DFT results

[HSE06 hybrid DFT] lithia (space group P4₂/mnm): E_f = -1.83 eV per atom [measured: Li2O (Fm-3m): formation enthalpy = -598 kJ/mol (298 K, Kubaschewski thermochemical tables)]
[r2SCAN meta-GGA] scheelite-type hafnium germanate: E_f = -2.83 eV per atom
[PET-OMat-S+D3(BJ) (machine-learned potential)] CuAu-ordered CuInS2 (space group P-4m2): E_f = -0.55 eV per atom [measured: CuInS2 (I-42d): formation enthalpy = -221.7 kJ/mol]
[GGA-PBEsol] CaRuCuSi2 (space group I-4m2): E_f = -0.54 eV per atom
[SevenNet-l3i5 (machine-learned potential)] GeSiC (space group Cm) (remark: doubtful: it relaxed to a cell whose proportions differ from the given one's by over 8%): E_f = 0.26 eV per atom
[TM] ScHfZr2Ti4 (space group Amm2) (remark: doubtful: it includes the strain energy of another functional's geometry): E_f = 0.04 eV per atom
[HSE06 hybrid DFT] Co₅Pt₃Ni₆ (space group P3m1) (remark: doubtful: it includes the strain energy of another functional's geometry): E_f = -0.08 eV per atom
[HSE06 hybrid DFT] SrCa₂MgAu₄ (space group R-3m) (remark: doubtful: it includes the strain energy of another functional's geometry): E_f = -0.64 eV per atom
[HSE06 hybrid DFT] HfSb (space group P213): E_f = -0.67 eV per atom
[PET-OMat-S (machine-learned potential)] TiRhCuSn (space group F-43m): E_f = -0.44 eV per atom
[r²SCAN+D3(BJ)] Nb₂MoWSe₈ (space group Pm): E_f = -0.82 eV per atom
[WC] LiAg₃Cl₄ (space group I-42m) (remark: doubtful: it includes the strain energy of another functional's geometry): E_f = -0.78 eV per atom
[r²SCAN+SOC] Pt₂ZnGa₂ (space group P4/mbm) (remark: doubtful: it includes the strain energy of another functional's geometry): E_f = -0.49 eV per atom
[PET-MAD-S 1.6 (machine-learned potential)] RhCu₈ (space group I4/mmm): E_f = 0.01 eV per atom
[r²SCAN+D3(BJ)] MgSnSi₂O₆ (space group R3): E_f = -2.57 eV per atom
[PBEsol+D3(BJ)] KO (space group Cmce) (remark: doubtful: it includes the strain energy of another functional's geometry): E_f = -1.24 eV per atom [measured: formation enthalpy = -495.8 kJ/mol for K2O2 (298 K)]
[r²SCAN+D3(BJ)] CaSc₂Zn₉ (space group C2/m): E_f = -0.35 eV per atom
[rev-vdW-DF2] La₈P₄Se₂S (space group C2/m) (remark: doubtful: it includes the strain energy of another functional's geometry): E_f = -1.73 eV per atom
[r2SCAN meta-GGA] YIn₅O₉ (space group Cm): E_f = -2.13 eV per atom
[HSE06 hybrid DFT] VPd₂Ag (space group P4/mmm) (remark: doubtful: it includes the strain energy of another functional's geometry): E_f = -0.20 eV per atom
[BEEF-vdW] V₂Pt₃Zn (space group P4/mmm) (remark: doubtful: it includes the strain energy of another functional's geometry): E_f = -0.52 eV per atom
[MACE-MPA-0 (machine-learned potential)] Ta₂Nb₂CrN₅ (space group I4mm) (remark: not the ground state): E_f = -0.87 eV per atom
[PET-MAD-S 1.6+D3(BJ) (machine-learned potential)] CuGa₃AsPTe₂ (space group I2₁2₁2₁): E_f = -0.38 eV per atom
[r2SCAN meta-GGA] Cr4Ga (space group I4/m) (remark: doubtful: a missing or small moment may come from starting with too little spin, or none): E_f = 0.19 eV per atom